Simulation summary

HSE06 hybrid DFT run on MnFeCo2Ni8 (Fmm2) (remark: doubtful: the cell isn't fully relaxed) finished: volume per atom = 11.7 Å³ per atom
EAM (force field) run on tetragonal Ti₃Co₂Ag (P4/mmm) (remark: doubtful: it relaxed to a cell whose proportions differ from the given one's by over 8%) finished: volume per atom = 15.4 Å³ per atom
HISS run on tetragonal Ag₄Se₃ (I4₁/amd) finished: volume per atom = 28.2 Å³ per atom
MACE-MPA-0 (machine-learned potential) run on Y4O (Pm-3m) finished: volume per atom = 24.8 Å³ per atom
MACE-MPA-0 (machine-learned potential) run on rhombohedral In₄P₃As (R3̄m) finished: volume per atom = 21.7 Å³ per atom
DFT (PBEsol) run on trigonal LaZrNi₂Ge₂ (P3̄m1) finished: volume per atom = 17.9 Å³ per atom
EAM (force field) run on tetragonal Ag₂Cu₅ (I4/mmm) finished: volume per atom = 13.8 Å³ per atom
r2SCAN meta-GGA run on rhombohedral Sr₂Rh₃Mg (R3̄m) finished: volume per atom = 20.1 Å³ per atom
r2SCAN meta-GGA run on trigonal SrCaAu₂Zn₂ (P3̄m1) finished: volume per atom = 23.3 Å³ per atom
r2SCAN meta-GGA run on L12 Ni3Ge (Pm-3m), -1.5% biaxial strain in the (111) plane finished: volume per atom = 10.8 Å³ per atom
r2SCAN meta-GGA run on D023 Pd₃In, +1% biaxial strain in the (100) plane finished: volume per atom = 16.1 Å³ per atom
r2SCAN meta-GGA run on TiRuNiAl (F-43m) finished: volume per atom = 13.2 Å³ per atom
r2SCAN meta-GGA run on tetragonal Sc₃MgGa₂ (P4/mmm) finished: volume per atom = 20.0 Å³ per atom
DFT (PBEsol) run on orthorhombic NbPd₃ (Fmmm) finished: volume per atom = 15.0 Å³ per atom; vs measured: NbPd3 (I4/mmm): volume = 14.90 Å³/atom (diffraction)
SCAN+rVV10 run on trigonal RbLiHfF₆ (P312) finished: volume per atom = 16.3 Å³ per atom
revTPSS run on Al4AsSb3 (Amm2) finished: volume per atom = 27.8 Å³ per atom
OFR2 run on rhombohedral Sr₄SnTe₅ (R3̄m) finished: volume per atom = 35.4 Å³ per atom
GFN1-xTB (tight binding) run on InAl2P2As (P3m1) finished: volume per atom = 23.1 Å³ per atom
DFT (PBEsol) run on rhombohedral In₃GaP₂Sb₂ (R3m), +3.6% biaxial strain in the (0001) plane finished: volume per atom = 29.8 Å³ per atom
rMS-RPBEl run on CeTeCl (P4/nmm) finished: volume per atom = 28.2 Å³ per atom
r2SCAN meta-GGA run on tetragonal ZnTiGa₂ (P4/mmm) finished: volume per atom = 14.8 Å³ per atom
r2SCAN meta-GGA run on rhombohedral LiLaSn₂O₆ (R3) finished: volume per atom = 12.5 Å³ per atom
HSE06 hybrid DFT run on tetragonal Bi₂O₂Te (I4/mmm), +3% uniaxial strain along [001] finished: volume per atom = 20.4 Å³ per atom
PET-MAD-S 1.6 (machine-learned potential) run on monoclinic Sn₂SiGe₅ (Cm), +2% biaxial strain in the (001) plane finished: volume per atom = 26.0 Å³ per atom